Calculated properties

CoNiPt (Imm2) was studied in r²SCAN, where its cell volume per atom equals 12.4 A^3/atom.

V5Mo6Al (Cmmm) was studied in r²SCAN, where its cell volume per atom equals 14.6 A^3/atom.

Within r²SCAN, β-sodium metavanadate (Pnma, orthorhombic) is found to have a cell volume per atom of 13.7 A^3/atom. Measurements on it find a volume of 13.85 Å³/atom (diffraction).

Within r²SCAN, cubic MgHfNiIr (F-43m, cubic) is found to have a cell volume per atom of 15.5 A^3/atom.

orthorhombic Ba3Ni4Ge4 (Immm, orthorhombic) was studied in r²SCAN, where its cell volume per atom equals 21.7 A^3/atom.

rhombohedral Ba2MgTe3O12 (R-3m, rhombohedral) was studied in r²SCAN, where its cell volume per atom equals 14.6 A^3/atom.

Within r²SCAN, rhombohedral Hf2CrAl3 (R-3m, rhombohedral) is found to have a cell volume per atom of 17.1 A^3/atom.

Within r2SCAN+rVV10, monoclinic Rb3AgPu2S6 (C2/m, monoclinic) is found to have a cell volume per atom of 26.8 A^3/atom.

Within r²SCAN, Na2Li3CuO4 (C2/m) is found to have a cell volume per atom of 10.9 A^3/atom.

Within r2SCAN+rVV10, monoclinic CsKOsBr6 (C2, monoclinic) is found to have a cell volume per atom of 38.4 A^3/atom.

tetragonal RuAl8 (I4/mmm, tetragonal) was studied in r²SCAN, where its cell volume per atom equals 15.2 A^3/atom.

rhombohedral SrTiSb2 (R-3m, rhombohedral) was studied in r2SCAN+rVV10, where its cell volume per atom equals 28.0 A^3/atom.

tetragonal ZrTiRh4Zn2 (P4/mmm, tetragonal) was studied in r²SCAN, where its cell volume per atom equals 14.6 A^3/atom.

Within r²SCAN, hexagonal CaFe2Al9 (P6/mmm, hexagonal) is found to have a cell volume per atom of 17.1 A^3/atom.

Y2PdSi2 (P4/mbm) was studied in r²SCAN, where its cell volume per atom equals 19.6 A^3/atom.

Within r2SCAN+U, monoclinic manganese carbonate (P2/c, monoclinic) is found to have a cell volume per atom of 10.7 A^3/atom. Experiment gives MnCO3 (R-3c) a volume of 10.29 Å³/atom (295 K, diffraction).

monoclinic KBr2Cl (Cm, monoclinic) was studied in r2SCAN+rVV10, where its cell volume per atom equals 31.7 A^3/atom.

Within r²SCAN, orthorhombic Y3RuPt2 (Cmmm, orthorhombic) is found to have a cell volume per atom of 20.5 A^3/atom.

trigonal Tl2SnAs2Se6 (P-3, trigonal) was studied in r2SCAN+rVV10, where its cell volume per atom equals 28.3 A^3/atom.

orthorhombic SrY5Zn6 (Cmmm, orthorhombic) was studied in r²SCAN, where its cell volume per atom equals 23.5 A^3/atom.

Within r²SCAN, orthorhombic Y2In3 (Fdd2, orthorhombic) is found to have a cell volume per atom of 26.2 A^3/atom.

Within r²SCAN, orthorhombic Y3Cu2Si3 (Cmcm, orthorhombic) is found to have a cell volume per atom of 19.6 A^3/atom.

Within r2SCAN+rVV10, Na6MoBr12 (R-3) is found to have a cell volume per atom of 29.9 A^3/atom.

Within r²SCAN, tetragonal Fe6Ge2N (P4/mmm, tetragonal) is found to have a cell volume per atom of 11.7 A^3/atom.